First-principles data

At the HSE level, MoAg2Cu in I4/mmm, No. 139 shows a frequency of the lowest Γ-point optical mode (negative values denote imaginary frequencies) of 135.5 cm-1.

At the r²SCANh level, GaAl3PAs3 in Cm, No. 8 shows a theoretical energy gap of 2.23 eV.

According to GGA-PBEsol, AuIn3As2Te2 in P-4m2, No. 115 (at 6 gigapascals) has a theoretical energy gap of 0.00 eV.

According to GGA-PBEsol, BaZnSnSi2 in I-4m2 has a formation enthalpy of -0.21 eV/atom.

According to GGA-PBEsol, BaSrGa2 in P4/mmm, No. 123 has a Debye temperature (elastic) of 211.0 K.

At the DD-r²SCANH level, hexagonal YInO3 in P63cm, No. 185 shows a theoretical energy gap of 4.55 eV. Measurements on it find a band gap of 3.8 eV (powder, diffuse reflectance edge).

According to optB88-vdW, InAl4P4Sb in R3m, No. 160 has a mh* (harmonic average over directions) of 0.281 m_e.

According to GGA-PBEsol, AlGaN2 in Pmc21, No. 26 has an average lattice thermal conductivity at 300 K of 126.8 W/(m K) and an average lattice thermal conductivity of the isotopically pure crystal at 300 K of 133.6 W/(m K).

According to GGA-PBEsol, GdPdZn2Al in Imm2, No. 44 has a density of 7.754 g/cc, a nearest-neighbor distance averaged over all atoms of 2.617 Å, an a of 3.922 Å, a lattice parameter b of 4.085 Å, a cell length c of 11.27 Å and a Gd-site bond length averaged over the 16 nearest neighbours of 3.274 Å.

At the r²SCAN level, VTa4NbC6 in P-3m1, No. 164 shows a theoretical energy gap of 0.00 eV.

According to r²SCAN+D3(BJ), Cd2MgZnS2Se2 in Pm, No. 6 has a formation enthalpy of -1.02 eV/atom.

At the OFR2 level, HfZr3H8 in I4/mmm, No. 139 shows an average volume per atom of 8.9 A^3/atom.

According to GGA-PBEsol, HfIrCuAl in Imm2 has an average volume per atom of 15.1 A^3/atom.

According to r²SCAN+SOC, HfTiAg in P4/nmm has a DOS within ~0.2 eV of EF of 0.418 states/eV per atom.

According to r²SCAN, Ca2OTe in P4/nmm has a formation enthalpy of -2.55 eV/atom.

According to GGA-PBEsol, Hf4SnPbAs6 in I-42m (+0.8% biaxial strain in the (100) plane) (remark: without LO-TO splitting) has a highest Γ-point phonon frequency of 240 cm-1.

At the rev-vdW-DF2 level, YZrIn in P63/mmc (remark: doubtful: it includes the strain energy of another functional's geometry) shows a formation enthalpy of -0.26 eV/atom.

According to HSE12s+SOC, TaWN2 in Pmn21, No. 31 has a DOS within ~0.2 eV of EF of 0.402 states/eV per atom.

According to r²SCAN, RbNiAsF6 in P3, No. 143 (fixed RbNiSbF6 cell) has a largest local spin magnetic moment μ_spin of 1.724 μB.

At the LDA level, ZrMo5C6 in P4/mmm, No. 123 shows a DOS within ~0.4 eV of EF of 0.571 states/eV per atom.

According to HSE, Ni4Al in I4/m, No. 87 has a DOS within ~0.4 eV of EF of 0.687 states/eV per atom.

According to HSE, CoNi2Ge3 in P4/mmm, No. 123 has a magnetic moment per atom of 0.19 Bohr magnetons per atom.

At the PET-MAD-S 1.6 (machine-learned potential) level, CaCdSi in Cmcm, No. 63 shows a maximum zone-centre phonon frequency ω_max of the modelled cell of 308.4 cm-1.

According to GGA-PBEsol, HfZrCS in P63mc, No. 186 has an intrinsic resistivity at 300 K of 12.5 μΩ·cm.